Simulation summary

* Mg4IrAuIn2 [#187]: DFT-LDA atomic volume 19 Å3/atom
* CaF2 [Fm-3m], -0.5% uniaxial strain along [111]: MACE-MPA-0 (machine-learned potential) atomic volume 14 Å3/atom [lab value: unstrained CaF2 (Fm-3m): volume 13.58 Å³/atom (diffraction)]
* InGa2AlAs4 [#6]: r2SCAN meta-GGA atomic volume 24 Å3/atom
* Sr3Mg2Ag2Bi4 [P-3m1]: DFT (PBEsol) atomic volume 30 Å3/atom
* TiSn3S8 [#166], -2% biaxial strain in the (11-20) plane: MACE-MPA-0 (machine-learned potential) atomic volume 22 Å3/atom
* BaTiTe3 [P3m1]: SevenNet-l3i5 (machine-learned potential) atomic volume 33 Å3/atom
* LaYNi4Ga2 [#187]: SevenNet-0 (machine-learned potential) atomic volume 17 Å3/atom
* hexagonal Fe3Ge, -1.2% biaxial strain in the (0001) plane: DFT (PBEsol) atomic volume 11 Å3/atom [lab value: unstrained Fe3Ge (P63/mmc): volume 12.21 Å³/atom (diffraction)]
* K4Cu2AsSb [Amm2]: r2SCAN meta-GGA atomic volume 30 Å3/atom
* CrBiTe2 [R-3m]: SevenNet-l3i5 (machine-learned potential) atomic volume 30 Å3/atom
* nickel diselenide [#205]: r2SCAN+rVV10 atomic volume 17 Å3/atom [lab value: volume 17.65 Å³/atom (diffraction)]
* Pt2Ni3Al5 [#12], -1.5% biaxial strain in the (001) plane: HSE06 hybrid DFT atomic volume 13 Å3/atom
* BaCo2Ge [#194], at 3 GPa: SevenNet-l3i5 (machine-learned potential) atomic volume 20 Å3/atom
* Y5Nb2O12 [#12], -2% biaxial strain in the (001) plane: r2SCAN meta-GGA atomic volume 13 Å3/atom
* Zr2TaNbGe2 [#71]: DFT (PBEsol) atomic volume 18 Å3/atom
* In2Pb7 [#162]: SevenNet-0 (machine-learned potential) atomic volume 31 Å3/atom